Simulation summary

Within BLYP, the B4N2AsP(11-20) surface (space group R3m) (7.4 Å slab) (remark: doubtful: it includes the strain energy of another functional's geometry) is found to have a surface energy σ of -0.34 J m-2. the Zn2CaAs2(10-11) surface (space group P-3m1) (9.7 Å slab) was studied in PW91, where its calculated electronic band gap equals 0.96 eV. A Br-for-O substitution in orthorhombic mercuric oxide (on 1 of 16 sublattice sites) was studied in LDA (remark: doubtful: it includes the strain energy of another functional's geometry), where its ΔE_sub equals 2.21 eV. Within r²SCAN, the (111) surface of Cs2TaCl6 (space group Fm-3m) (12.3 Å film) is found to have an E_vac − EF of 3.20 eV. Within MACE-MPA-0+D3(BJ) (machine-learned potential), AlGaInAs3 (space group P3m1) is found to have an isotropic shear modulus μ (Hill approximation) of 27.68 GPa, a Young's modulus (Voigt–Reuss–Hill average) of 73.33 GPa, a stiffness matrix element C11 of 116.7 GPa, a stiffness matrix element C12 of 50.08 GPa, a stiffness matrix element C13 of 40.73 GPa and a stiffness matrix element C33 of 130.9 GPa. The (100) surface of Zr3Ti2N5 (space group C2/m) (3.5 Å film) was studied in PBEsol, where its E_vac − EF equals 3.34 eV. Within PBEsol, a Ga-for-Al substitution (next to 6 Al, 2 Co, 2 Rh and 4 Ru) in Al6CoRhRu4 (space group P4mm) (doped with 8.33% gallium) is found to have an a of 4.181 angstrom, a c of 8.902 angstrom, a ⟨dNN⟩ (dopant site, 14-fold coordination) of 2.727 angstrom and a relative change in volume per atom of 0.164 %. Within AM05, Re4TiZr (space group P63mc) (remark: doubtful: it includes the strain energy of another functional's geometry) is found to have an E_mix (ref. ZrRe2 and TiRe2, both P63/mmc) of 4.035 meV atom⁻¹. the tungsten mononitride(10-10) surface (space group P63mc) (5.0 Å slab) was studied in PBEsol, where its E_vac − EF equals 5.01 eV. Measurements on WN (phase not stated) find a work function of 5 eV. Within PBEsol, Al substituting for Ge in CGeSi6 (space group P3m1) (1 in 4) is found to have a D(E) averaged from about 0.4 eV below to about 0.4 eV above EF of 0.139 states/eV per atom. Ti2HfSiO8 (space group Pm) was studied in PBE0, where its calculated electronic band gap equals 4.16 eV. Within LDA, a Se-for-Cl substitution (site 1 of 2) in Rb4HCl3 (space group P4/mmm) (on 1 of 12 sublattice sites) (remark: doubtful: it includes the strain energy of another functional's geometry) is found to have a ΔE_sub of 3.92 eV. rock-salt tin telluride was studied in PBE, where its isotropic shear modulus μ (Hill approximation) equals 27.55 GPa, its Young's modulus (Voigt–Reuss–Hill average) equals 67.57 GPa, its stiffness matrix element C11 equals 116.0 GPa, its stiffness matrix element C12 equals 3.73 GPa, its stiffness matrix element C44 equals 16.35 GPa and its VRH Poisson's ratio equals 0.226. As measured, it has a shear modulus of 19.7 GPa (ultrasonic pulse echo), a Young's modulus of 51.2 GPa (ultrasonic pulse echo), a C11 of 112.5 GPa (298 K), a C12 of 2.1 GPa (298 K), a C44 of 11.72 GPa (298 K) and a Poisson's ratio of 0.267 (isotropic average of measured elastic constants). Within PBE, the (100) surface of Li2AgSb (space group Cmcm) (12.1 Å film) is found to have a ⟨dNN⟩ of 2.758 angstrom, a distance between the top and bottom atomic planes of the slab of 10.49 angstrom and a minimum distance between any two atoms of 2.722 angstrom. Within PET-OMAD-S (machine-learned potential), Al3In2As5 (space group R3m) is found to have a stiffness matrix element C44 of 25.57 GPa, a VRH Poisson's ratio of 0.290, a Vickers hardness (empirical model) of 4.475 GPa, an aggregate compressional wave velocity VP of 4.690 km s⁻¹, a vt (polycrystal) of 2.549 km s⁻¹ and a ΘD (elastic) of 289.8 K. Within PBE+D3(BJ), the LiBSe2(11-20) surface (space group P3m1) (7.0 Å slab) (remark: doubtful: it includes the strain energy of another functional's geometry) is found to have a surface energy σ of -0.02 J m-2. Within PBEsol, Mg4S2TeSe (space group Pm) is found to have a mh* (harmonic average over directions) of 0.555 m_e. Within PBE+D3(BJ), a two-dimensional crystal of SnZrS2Se2 (space group Cm) (2 layers thick) is found to have an energy of cleavage of 0.38 J m-2. Within LDA, the dhcp cobalt(0001) surface (4.0 Å slab) is found to have a net spin moment of 1.64 Bohr magnetons per atom. Within PBE+D3(BJ), Bi2Te2Se (space group R3m) is found to have an average volume per atom of 31.6 Å3/atom. Within LDA, ZrSSe (space group R3m) (remark: doubtful: it includes the strain energy of another functional's geometry) is found to have an E_f of -1.37 eV atom⁻¹. A Cl-for-C substitution in TiHf2CN2 (space group P3m1) (on 1 of 4 sublattice sites) was studied in LDA, where its D(E) averaged from about 0.4 eV below to about 0.4 eV above EF equals 0.338 states/eV per atom. A neutral C-site vacancy (next to 2 Hf and 4 Zr) in Zr3HfC4 (space group Pm-3m) (32-atom supercell, elemental reference states) was studied in PBEsol, where its formation energy E_f equals 1.21 eV. Neutral Li on the Na site in LiNa2SbO4 (space group P-6m2) (biaxially strained by -1% in the (0001) plane (ordered-cell indices), supercell of 32 atoms, chemical potentials of the pure elements) was studied in SevenNet-0 (machine-learned potential), where its formation energy E_f equals -0.31 eV.